DFT results

Formula	Space group	System	Functional	Remark	Result	experimental value
HfZrTaS6	P3m1	at 1 GPa	PBEsol	-	average DOS within approximately ±0.2 eV of the Fermi level 0.282 states/eV per atom	-
Pb4Ga4GeS12	P-421c, no. 114	ε_biax = +1.2% in the (001) plane	PBEsol	-	wavenumber of the lowest-lying optical phonon at the Brillouin zone centre (negative if imaginary) 26.53 cm^-1	-
triple perovskite Ba3NiNb2O9	-	-	HSE06	-	calculated energy band gap 4.26 eV	-
RuCo4Si5	Cmmm	-	vdW-DF2	doubtful: it includes the strain energy of another functional's geometry	heat of formation 0.04 eV atom⁻¹	-
C16H11ClO	P1, no. 1	[010] axis strained uniaxially by +0.75%	r2SCAN+D3(BJ)	doubtful: the cell may not be fully relaxed	electron effective mass m* 5.88 m0	-
RuNi5	Amm2, no. 38	ε_biax = +3.6% in the (010) plane	PBEsol+DMFT	-	largest persistent d-electron local moment in the paramagnet 0.395 μB; instantaneous d-shell moment (maximum over sites) 1.579 μB; ratio of the quasiparticle effective mass to the band mass 2.078	-
Ti3Mo5	P4/mmm, no. 123	+2.4% biaxial strain parallel to (110), zero out-of-plane strain	r²SCAN	-	average nearest-neighbour interatomic distance 2.705 angstrom; shortest Ti–neighbor distance in the first coordination shell 2.736 angstrom; first-shell Ti bond distance (max.) 3.202 angstrom	-
Sn3V3C4Ge2	Pmm2	-	PBEsol	-	mean atomic volume 16.7 Å³ per atom	-
TiCo4Cu3	I4/mmm, no. 139	at 9 GPa	r²SCAN	doubtful	total magnetic moment per atom 0.71 Bohr magnetons per atom	-
scheelite-type CaMoO4	-	ε_biax = +0.8% in the (100) plane	SevenNet-0 (machine-learned potential)	-	mean atomic volume 13.7 Å³ per atom	unstrained CaMoO4 (I41/a): volume 12.98 Å³/atom (diffraction)
Rb2PbTe2	Ibam, no. 72	ε_biax = -0.75% in the (001) plane	r²SCAN	-	directional harmonic mean hole mass ⟨1/m_h*⟩⁻¹ 1.621 m0; strain energy 0.493 meV atom⁻¹; mean biaxial stress (tension positive) -0.219 GPa	-
In4Sb	P-3m1	on the lattice of In4Bi	r²SCAN	-	average DOS within approximately ±0.2 eV of the Fermi level 0.422 states/eV per atom	-
B4NP2As	P3m1, no. 156	-	GFN1-xTB (tight binding)	-	elastic modulus C44 109.2 GPa; ν_VRH 0.249; Vickers hardness (empirical model) 17.21 GPa; longitudinal sound velocity v_l (polycrystalline) 9.575 km s⁻¹; S-wave velocity of the polycrystalline material 5.532 km s⁻¹; elastic Debye temperature θ_D 826.8 K	-
WSSe	P-6m2, no. 187	+1% biaxial strain parallel to (0001), zero out-of-plane strain	r2SCAN+D3(BJ)	-	directional harmonic mean hole mass ⟨1/m_h*⟩⁻¹ 0.683 m0; strain energy 3.177 meV atom⁻¹; mean biaxial stress (tension positive) 2.700 GPa	-
AgBC4N4	P-43m	-	HSE06	-	unit-cell edge length a 5.783 angstrom; density ρ 1.912 g/cm^3; average nearest-neighbour interatomic distance 1.306 angstrom; shortest C–neighbor distance in the first coordination shell 1.151 angstrom; first-shell C bond distance (max.) 1.151 angstrom	a = 5.732 Å (cubic), density 1.964 g/cm³ (cubic, X-ray density)
PbGe2Si5	Pmm2, no. 25	-	r²SCAN	-	mean atomic volume 22.8 Å³ per atom	-
Zn5Ir6Al	Immm, no. 71	-	PBEsol	-	mean atomic volume 13.4 Å³ per atom	-
ThSi2-type BaGe2	I41/amd	-	rMS-RPBEl	-	mean atomic volume 28.9 Å³ per atom	volume 27.76 Å³/atom (diffraction)
ZrNi2Si2	I4/mmm, no. 139	-	rMS-RPBEl	-	average DOS within approximately ±0.2 eV of the Fermi level 0.560 states/eV per atom	-
C4H15B11Br6Pb	P-1, no. 2	-	HSE06+D3	-	calculated smallest direct gap 4.894 eV	-
GeAsSe	Pnna, no. 52	-	TPSSh	-	calculated energy band gap 2.23 eV	-
Y2WMoGe2C	Cm, no. 8	-	SevenNet-0 (machine-learned potential)	-	K_0 113 GPa	-
SrPbLa2CoTe2O12	R3, no. 146	keeping the BaSrLa2CoTe2O12 lattice	r²SCAN	doubtful	directional harmonic mean hole mass ⟨1/m_h*⟩⁻¹ 7.774 m0	-
cubic Ba2BiTaO6	Fm-3m	at 2.5 GPa	revTPSS	-	mean atomic volume 15.7 Å³ per atom	-
Si3CO8	C2, no. 5	-	vdW-DF2	-	electron effective mass m* 0.58 m0	-
ZrMo3S7Te	P3m1, no. 156	-	r2SCAN+D3(BJ)	-	heat of formation -1.02 eV atom⁻¹	-
BaMg2Si2O7	C2/c	+2% uniaxial strain along [100]	DD-r2SCANH	-	calculated energy band gap 8.52 eV	-
Ni2V2Se3S3	Pm	-	r²SCAN	-	density ρ 5.505 g/cm^3; average nearest-neighbour interatomic distance 2.323 angstrom; unit-cell edge length a 6.224 angstrom; length of lattice vector b 3.347 angstrom; c lattice constant 8.341 angstrom; angle between the a and c axes of the conventional cell 106.5 °	-
Fe3CoPdNi	P4mm, no. 99	-	r²SCAN	-	average DOS within approximately ±0.2 eV of the Fermi level 0.898 states/eV per atom; spin polarisation of the electronic states near the Fermi level -74.42 %; max. atomic spin moment m_s 3.116 μB	-
MgIrRhAl	F-43m, no. 216	ε_biax = +1% in the (001) plane	SCAN	-	average DOS within approximately ±0.2 eV of the Fermi level 0.242 states/eV per atom; ⟨v_F⟩ 10.27 10⁵ m/s; strain energy 3.132 meV atom⁻¹; mean biaxial stress (tension positive) 3.934 GPa	-
LiZrPdIn	P4/nmm, no. 129	-	MACE-MPA-0 (machine-learned potential)	-	wavenumber of the lowest-lying optical phonon at the Brillouin zone centre (negative if imaginary) 22.23 cm^-1	-
ordered SrTe0.25Se0.75	P4/mmm, no. 123	-	PBEsol	-	heat of formation -1.96 eV atom⁻¹	-